Simulation summary

With GGA-PBEsol, we obtain for orthorhombic HfZr2SiO8 in Pmm2, orthorhombic a density of 6.801 g/cm³, a mean distance to the nearest neighbour of 1.983 Å, a lattice constant a of 3.460 Å, a lattice constant b of 3.477 Å, a lattice constant c of 10.49 Å and a mean distance from the Si site to its 4 nearest neighbours of 1.910 Å.
Calculations on NaCr4AgO8 in Pmmn with PBE+U yield a lattice constant a of 5.979 Å, a lattice constant b of 11.53 Å and a lattice constant c of 5.106 Å.
Calculations on tetragonal SrTi2PbO6 in P4/mmm, tetragonal (at 2 gigapascals) with r²SCAN yield a volume of 12.0 Å³/atom.
Experiment gives unstrained LiNi2Sn (Fm-3m) a volume of 13.25 Å³/atom (diffraction). With GGA-PBE, we obtain for LiNi2Sn in Fm-3m (-2% biaxial strain in the (110) plane) a volume of 13.2 Å³/atom.
Calculations on a 2D sheet of NbSnSe2Te2 with r²SCAN yield a calculated band gap of 0.00 eV.
Experimentally, CaTiO3 (Pnma) has a band gap of 3.5 eV (powder). Calculations on tetragonal CaTiO3 in P4mm, tetragonal with PBE+U yield a calculated band gap of 2.41 eV.
With PBE+D3(BJ), we obtain for InGa3Se3S in P3m1 (+0.5% uniaxial strain along [0001]) a hole mass (harmonic mean over directions) of 0.246 m_e.
In experiments on LaNbO4 (monoclinic fergusonite, C2/c), the band gap is 4.35 eV (powder, UV-vis diffuse reflectance). With GGA-PBE, we obtain for scheelite LaNbO4 a calculated band gap of 4.15 eV.
With MACE-MPA-0 (machine-learned potential), we obtain for trigonal SiS2 in P3_221, trigonal a bulk modulus of 33 GPa.
With PBE0@PBE, we obtain for Pb8SSe4Te3 in P3m1 a calculated smallest direct gap of 2.034 eV.
With Tersoff (force field), we obtain for rhombohedral Si3C in R3m, rhombohedral (-1.5% uniaxial strain parallel to [1-100]) an energy relative to the unstrained cell of 1.568 meV/atom and a uniaxial stress, positive in tension of -2.326 GPa.
Calculations on Ir3Ag3Sb2 in P4mm with GGA-PBE (remark: doubtful: it includes the strain energy of another functional's geometry) yield a formation energy of 0.20 eV/atom.
Calculations on stannite-type Cu2MnSnSe4 with GGA-PBEsol yield a magnetic moment of 0.59 μB/atom.
With r²SCAN+rVV10, we obtain for hexagonal BN in P-6m2, hexagonal (+2% biaxial (0001) strain at constant perpendicular cell length) (remark: doubtful: the k-points may have missed a band edge, or a crossing of bands) an electron effective mass of 0.76 m_e.
Calculations on 4H-SiC ((0001) in-plane biaxial strain of +2.4%) with RPBE yield an energy relative to the unstrained cell of 20.73 meV/atom and a mean in-plane stress, positive in tension of 12.31 GPa.
In the lab, unstrained FeSi (P213) shows a shear modulus of 116.5 GPa (ultrasonic interferometry with synchrotron X-rays), a Young's modulus of 312 GPa (polycrystal, 273 K, flexural resonance), a C11 of 346.3 GPa (single crystal, 6.5 K, ultrasonic pulse-echo) and a C12 of 105.8 GPa (single crystal, 6.5 K, ultrasonic pulse-echo). Calculations on cubic FeSi in P2_13, cubic (constrained to the RuSi lattice) with GGA-PBE yield a density of states within about 0.2 eV of the Fermi level of 0.902 states/eV per atom, a spin polarisation near the Fermi level of -75.96 %, a shear modulus (Hill average) of 61.17 GPa, a Young's modulus (Hill average) of 138.7 GPa, an elastic constant C11 of 117.6 GPa and an elastic constant C12 of 35.97 GPa.